Calculated properties

We ran PBEsol on Be substituting for Al in Ga3AlAsP2Sb [Aem2] (1 in 4) and found that its calculated widest gap near the Fermi level is 0.330 eV and its calculated gap between filled and empty levels is 0.000 eV. When a neutral Ga vacancy (site 4 of 5) in InGa5P6 [P1] (24-atom cell) is calculated with PBEsol, the calculated widest gap near the Fermi level is 0.707 eV and the calculated gap between filled and empty levels is 0.000 eV. In experiments on Si (Cmcm), the band gap is 1.29 eV (powder, optical absorption edge). When open-framework Si (Si24) is calculated with RPBE, the calculated widest gap near the Fermi level is 0.576 eV and the calculated gap between filled and empty levels is 0.576 eV. We ran PBE+D3 on a neutral interstitial lithium atom (Li$_{i}$) in indium aluminum sulfide (InAlS$_3$) [P6$_3$/mmc] (30-atom cell) and found that its calculated widest gap near the Fermi level is 1.121 eV and its calculated gap between filled and empty levels is 0.000 eV. When a two-dimensional crystal of BiSbSTe$_2$ is calculated with HSE06, the calculated widest gap near the Fermi level is 1.166 eV and the calculated gap between filled and empty levels is 1.166 eV. When substitutional silicon on the phosphorus site (Si$_{P}$) (site 3 of 4) in SnGeP$_4$O$_{14}$ [P1] (25% Si) is calculated with revPBE, the calculated widest gap near the Fermi level is 3.709 eV and the calculated gap between filled and empty levels is 0.000 eV. We ran B3LYP on magnesium zinc oxide (Mg$_5$ZnO$_6$) [Amm2] and found that its calculated widest gap near the Fermi level is 4.312 eV and its calculated gap between filled and empty levels is 4.312 eV. We ran RPBE on a neutral selenium-on-sulfur antisite (Se$_{S}$) (site 3 of 3) in ordered SnS$_{1.75}$Se$_{0.25}$ [R3m] (24-atom cell) and found that its calculated widest gap near the Fermi level is 0.780 eV and its calculated gap between filled and empty levels is 0.780 eV. Measurements on Mg0.5Zn0.5O (alloy, P63mc) find a band gap of 4.5 eV (film). We ran PBE on ordered Mg$_{0.5}$Zn$_{0.5}$O [R$\bar{3}$m] and found that its calculated widest gap near the Fermi level is 2.490 eV and its calculated gap between filled and empty levels is 2.490 eV. We ran r2SCAN on a neutral vacant silicon site (Va$_{Si}$) (site 2 of 5) in ordered Ge$_{0.5}$Si$_{2.5}$N$_4$ [Pm] (28-atom cell) and found that its calculated widest gap near the Fermi level is 3.241 eV and its calculated gap between filled and empty levels is 0.000 eV. We ran PBEsol on substitutional nitrogen on the oxygen site (N$_{O}$) (4-fold site) in strontium gallium tantalum oxide (Sr$_2$GaTaO$_6$) [I4/m] (1 in 18) and found that its calculated widest gap near the Fermi level is 2.945 eV and its calculated gap between filled and empty levels is 0.000 eV. We ran PBE0@PBE on ordered Hf$_{0.75}$Zr$_{0.25}$O$_2$ [Pmm2] and found that its calculated widest gap near the Fermi level is 7.114 eV and its calculated gap between filled and empty levels is 7.114 eV. When sodium lithium aluminum oxide (NaLiAl$_2$O$_4$) [C2/m] is calculated with PBE+D3(BJ), the calculated widest gap near the Fermi level is 5.677 eV and the calculated gap between filled and empty levels is 5.677 eV. We ran PBE on substitutional yttrium on the strontium site (Y$_{Sr}$) in potassium strontium vanadium oxide (KSrVO$_4$) [Pnma] (1 in 4) and found that its calculated widest gap near the Fermi level is 3.570 eV and its calculated gap between filled and empty levels is 0.000 eV. As measured, ZnSiAs2 (I-42d) has a band gap of 1.7 eV (chalcopyrite, 300 K, direct). We ran PBE on chalcopyrite ZnSiAs$_2$ and found that its calculated widest gap near the Fermi level is 1.131 eV and its calculated gap between filled and empty levels is 1.131 eV. When substitutional carbon on the arsenic site (C$_{As}$) (site 2 of 2) in ordered AlP$_{0.25}$As$_{0.75}$ [Amm2] (8.33% C) is calculated with PBE, the calculated widest gap near the Fermi level is 1.144 eV and the calculated gap between filled and empty levels is 0.000 eV.